Calculated properties

Task: estimate the r²SCAN+U result for Cd3CoO5 (P4/nmm).
Answer: volume 13.7 Å³ per atom

Task: estimate the r²SCANh result for BaSrCaP2 (P21/m).
Answer: heat of formation -1.33 eV atom⁻¹

Q: What does the learned potential PET-OMATPES give for Cs2 Cu1 O2 (P4_2/mbc)?
A: The energy of the lowest-lying other structure found minus that of the crystal (machine-learning interatomic potential at its own optimised geometries) is -71 meV atom⁻¹.

Experiment gives LiNiO2 (R-3m) a band gap of 0.4 eV (powder).
Q: What does PBEsol+DMFT at 600 K, paramagnetic give for LiNiO2 (I41/amd) (double counting: following, kelvin: 600)?
A: The calculated energy gap of the paramagnetic state from dynamical mean-field theory is 0.0 eV, the maximum persistent local magnetic moment along one axis in the paramagnetic state (DMFT) is 1.0 μ_B and the largest equal-time local moment along one axis in DMFT is 1.35 μ_B.

In the lab, CuSO4 (Pnma) shows a volume of 11.27 Å³/atom (100 K, diffraction).
Task: estimate the r²SCAN result for cupric sulfate (Cmcm).
Answer: volume 11.1 Å³ per atom

Q: What does r²SCAN+U give for Li2 O7 V3 (P1)?
A: The largest atomic magnetic moment is 0.80 μ_B, the magnetic polarization J is 0.28 T and the magnetic energy difference ΔE = E_other − EFM (lowest-energy other order) is 1 meV per magnetic atom.

Q: What does r²SCAN+rVV10 give for Cu2Hg(CN)4 (P1)?
A: The heat of formation is 0.48 eV atom⁻¹.

Task: estimate the r²SCAN+U result for Be3 Mn1 O4 (P2_1).
Answer: mass density 3.69 g cm⁻³

Task: estimate the r²SCAN result for Ir2 Li1 O6 (C2/c).
Answer: volume 13.0 Å³ per atom

Task: estimate the r²SCAN result for Lu5NiPb3 (P63/mcm).
Answer: calculated band gap 0.00 eV

Q: What does r²SCAN give for strontium hexafluorozirconate (P4_2/m)?
A: The volume is 13.8 Å³ per atom.

Task: estimate the GGA-PBE result for Ba2 Pb1 (Pnma).
Answer: total magnetic moment per atom 0.00 μB per atom

Task: estimate the r²SCAN result for Na3MgO(PO4) (Pna21).
Answer: total magnetic moment per atom 0.00 μB per atom

In experiments on CsMnCl3 (CsMnCl3-I, rhombohedral, R-3m), the formation enthalpy is -228.8 kcal/mol, or -1.984 eV/atom (298 K, solution calorimetry).
Q: What does r²SCAN+U give for caesium manganese chloride (Pm-3m)?
A: The heat of formation is -1.95 eV atom⁻¹.

Q: What does r²SCAN give for Ag2 Ca1 F8 Zr1 (I-4)?
A: The total magnetic moment per atom is 0.00 μB per atom.

Task: estimate the r²SCAN+rVV10 result for As2 Be2 O7 (P1).
Answer: total magnetic moment per atom 0.00 μB per atom

Q: What does r²SCAN give for As7 Cs1 K2 (Cc)?
A: The calculated direct band gap is 1.97 eV.

Q: What does GGA-PBE give for Be1 Ce1 Ir2 Si1 (P4/nmm)?
A: The largest atomic magnetic moment is 0.52 μ_B, the magnetic polarization J is 0.10 T, the absolute spin polarisation at the Fermi level is 32 % and the magnetic energy difference ΔE = E_other − EFM (lowest-energy other order) is 4 meV per magnetic atom.

Task: estimate the r²SCAN+U result for AgNiCl4 (P1).
Answer: mass density 3.71 g cm⁻³ and signed distance to the hull of all other phases (positive above) 26 meV atom⁻¹

Task: estimate the r²SCAN result for Ga9 Gd2 (P-62m).
Answer: total magnetic moment per atom 0.00 μB per atom

Q: What does r²SCAN give for monoclinic RhBi2?
A: The bulk modulus B is 92 GPa.

Task: estimate the r²SCAN result for Mn3Ni4Al (R-3m).
Answer: mass density 7.24 g cm⁻³, signed distance to the hull of all other phases (positive above) 15 meV atom⁻¹, energy of cohesion 4.37 eV atom⁻¹ and density of states at the Fermi energy 0.70 per eV per atom

Task: estimate the HSE06 result for Ba1 Li2 Na2 Te3 (P4mm).
Answer: calculated direct band gap 2.39 eV

Task: estimate the r²SCAN+U result for F6 Mn1 Pd1 Rb2 (Fm-3m).
Answer: largest atomic magnetic moment 4.27 μ_B and magnetic polarization J 0.52 T